First-principles data

Q: What does PET-MAD-S 1.6 (machine-learned potential) give for SrCd2As2 (P-3m1)?
A: The V/N is 25.8 Å3/atom.

Task: estimate the DFT (r2SCAN) result for trigonal Co3Ni4Cu3 (#156) (+2% equibiaxial strain in (0001), other strain components zero).
Answer: average distance from each atom to its closest neighbor 2.483 Å, shortest Ni nearest-neighbour distance 2.463 Å and longest center-to-vertex distance in the Ni coordination polyhedron 2.550 Å

Task: estimate the rSCAN result for tetragonal iron distannide (FeSn2) (#140) (FM).
Answer: computed energy gap 0.00 eV

Task: estimate the DFT (PBE) result for MgZn5S6 (Cm).
Answer: computed energy gap 2.20 eV

In the lab, BaTiO3 (P4mm) shows an electron mass of 6.5 m_e (n-type).
Q: What does DFT (PBEsol) give for tetragonal BaTiO3 (P4mm)?
A: The electron effective mass m* is 0.63 m0.

Measurements on BiFeO3 (R3c) at ambient pressure find a volume of 12.46 Å³/atom (298 K, diffraction).
Q: What does SevenNet-l3i5 (machine-learned potential) give for rhombohedral BiFeO3 (R3c) (at 10 GPa)?
A: The V/N is 11.7 Å3/atom.

Task: estimate the DFT-LDA result for In4Ga3As7 (R3m) (remark: doubtful: it includes the strain energy of another functional's geometry).
Answer: ΔHf -0.21 eV per atom

Q: What does DFT (PBE) give for monoclinic InGa2BN4 (#6)?
A: The V/N is 11.2 Å3/atom.

Task: estimate the DFT (PBEsol) result for Nb4As2O (P-6m2).
Answer: density of electronic states g(E) within roughly 0.2 eV on either side of the Fermi level 0.355 states/eV per atom

Task: estimate the PET-MAD-S 1.6 (machine-learned potential) result for ScInN2 (C2/m).
Answer: V/N 11.9 Å3/atom

Task: estimate the r²SCAN+D3(BJ) result for tetragonal Ca2H2ClBr (#99) (-1% isotropic strain within the (001) plane).
Answer: elastic strain energy 0.850 meV per atom and average in-plane stress (σxx + σyy)/2 (tensile > 0) -0.718 GPa

Task: estimate the DFT (PBEsol) result for orthorhombic Fe2CoPd (#47) (-0.5% isotropic strain within the (010) plane).
Answer: density of electronic states g(E) within roughly 0.4 eV on either side of the Fermi level 0.798 states/eV per atom, spin polarization ratio near the Fermi energy -57.77 %, largest local magnetic moment (spin contribution) 2.786 μB, elastic strain energy 0.275 meV per atom and average in-plane stress (σxx + σyy)/2 (tensile > 0) -0.818 GPa